How well do first-principles methods describe Li9Al4 (C2/m)?

Volume: calculated: PET-OMat-S (machine-learned potential) 16.5 Å³/atom; DFT (PBEsol) 16.54 Å³/atom; DFT (PBE) 16.6 Å³/atom; r2SCAN+rVV10 16.66 Å³/atom; DFT (r2SCAN) 16.73 Å³/atom | experiment: 17.16 Å³/atom (298 K, diffraction); 17.14 Å³/atom (diffraction)